CdSiAsP (Cc) was studied in r2SCAN, where its energy of formation equals -0.2 eV per atom.

CaRh2Ge2 (I4/mmm) was studied in r2SCAN, where its energy of formation equals -0.9 eV per atom.

α-SnS (Pnma) was studied in r2SCAN+rVV10, where its energy of formation equals -0.5 eV per atom. Experiment gives it a formation enthalpy of -100 kJ/mol (298 K).

Within r2SCAN, Ru2MgSc3 (P4/mmm) is found to have an energy of formation of -0.5 eV per atom.

Within r2SCAN, Al5Mn6Ti (Immm) is found to have an energy of formation of -0.3 eV per atom.

Within HSE06, MnAg2GeS4 (I-4) is found to have an energy of formation of -0.6 eV per atom.

Within r2SCAN+U, Fe4Mn5O12 (P-1) is found to have an energy of formation of -1.9 eV per atom.

Within r2SCAN+rVV10, MgAl2S4 (R-3m) is found to have an energy of formation of -1.4 eV per atom.

Within r2SCAN, SnCu2Th (P6_3/mmc) is found to have an energy of formation of -0.4 eV per atom.

TiAlFeO5 (Cmc2_1) was studied in r2SCAN+U, where its energy of formation equals -2.8 eV per atom.

BiF3 (Pnma) was studied in r2SCAN, where its energy of formation equals -2.6 eV per atom. In the lab, it shows a formation enthalpy of -899.6 kJ/mol, or -2.331 eV/atom (solution calorimetry).

Within r2SCAN+U, RhNiLa2O6 (P2_1/c) is found to have an energy of formation of -2.5 eV per atom.